Calculated properties

crystal	space group	case	functional	remark	result	experiment
Ruddlesden–Popper Mn₂Ca₃O₇(010) slab	Cmc2₁	atoms: as cut, against: InP	r²SCAN	-	semi-local DFT ionization potential (IP) 6.97 eV; semilocal EA 5.52 eV	-
TaTc	Pm-3m	(221) surface	r²SCAN	-	E_vac − EF 4.06 eV	-
VIn₇As₈S₃₂	I4̄	-	r²SCAN+rVV10	the magnetic order is undecided	total magnetic moment per atom 0.04 Bohr magnetons per atom	-
InAu₅K₃	Imma	-	r²SCAN	-	volume 26.0 Å3/atom	volume = 25.80 Å³/atom (293 K, diffraction)
NaRbTe₅	Cm	-	r²SCAN	-	calculated energy gap 0.44 eV	-
Ga₃₂PbBa₇O₅₆	C2	-	r²SCAN	-	crystal density 4.98 g/cm^3; formation energy with respect to competing phases 25 meV/atom; cohesive energy (E_coh) 5.03 eV atom⁻¹	-
Ca3Al3SbSi2O14	P321	-	HSE	-	calculated direct gap Eg^dir 6.13 eV	-
Fe₉Cu₁₆Si₇Se₃₂	C2	-	r²SCAN	-	enthalpy of formation -0.37 eV atom⁻¹	-
Ti₃Bi₄O₁₂	Cc	-	r²SCAN	-	shear modulus μ 49 GPa; Young modulus 122 GPa	-
Ca2Cu2HfS5	C2/m	-	the study of doping limits (r²SCAN+rVV10, against HSE06's band edges)	-	depth of the n-type pinning level below the bottom of the conduction band -0.04 eV; VBM-referenced Fermi energy at the hole-doping limit 0.24 eV	-
Mn3Fe2Si3	P63/mcm	(10-12) surface	r²SCAN	-	E_vac − EF 4.45 eV	-
RhBiSe(100) slab	P2₁3	-	r²SCAN	on (100), next to Bi and Rh	activation barrier Ea for H₂(ads) dissociation calculated with the r2SCAN functional 1.23 eV; r2SCAN activation energy for H₂ dissociation from the gas phase 0.769 eV; adsorption energy ΔE_ads of H₂ dissociated into neighboring fragments, calculated with r2SCAN -0.09 eV; r²SCAN transition state energy for dissociative chemisorption of H₂ 0.77 eV	-